{"compound": "LiYS2", "space_group": "P-3m1", "method": "HSE06", "atomic volume [Å^3/atom]": 21}
{"compound": "orthorhombic MgCdSeS", "space_group": "Pmm2, no. 25", "method": "PBEsol", "largest normal-mode wavenumber at the simulation cell's Brillouin-zone center [cm⁻¹]": 268.6, "mixing energy relative to MgCdS2 and MgCdSe2 in the Pmmn structure [meV/atom]": 18.38}
{"compound": "tetragonal Tl2AlH5 (thallium aluminum hydride)", "space_group": "P4/mmm, no. 123", "method": "GW (G0W0 from r2SCAN)", "calculated min. direct gap [eV]": 2.520}
{"compound": "gamma-InSe", "measured": "highest zone-centre phonon 227 cm⁻¹ (gamma (layered), Raman)", "method": "HSE06+D3", "remark": "without LO-TO splitting", "highest optical phonon frequency at Γ [cm⁻¹]": 230}
{"compound": "orthorhombic Ru-Al compound RuAl5", "space_group": "Pmmm, no. 47", "method": "r2SCAN", "calculated density [g/cm³]": 4.388, "mean nearest-neighbour distance [angstrom]": 2.612, "lattice parameter a [angstrom]": 2.996, "cell length b [angstrom]": 3.697, "c-axis lattice parameter [angstrom]": 8.065, "average Ru-site bond length (12 nearest neighbors) [angstrom]": 2.731}
{"compound": "orthorhombic W-V compound W3V", "space_group": "Cmcm, no. 63", "method": "MACE-MPA-0 (machine-learned potential)", "lowest zone-center optical phonon frequency (negative if imaginary) [cm⁻¹]": 122.3}
{"compound": "monoclinic Y2Ge2O7", "space_group": "C2/m, no. 12", "system": "ε_biax = -1% in the (001) plane", "method": "HSE06", "maximum first-shell bond length around germanium [angstrom]": 1.748, "strain component in the direction normal to (001) [%]": 1.124}
{"compound": "trigonal Ti2C (titanium carbide)", "space_group": "P-3m1, no. 164", "method": "PET-OMAD-S (machine-learned potential)", "total energy with respect to the Fd-3m structure [meV/atom]": 6.02}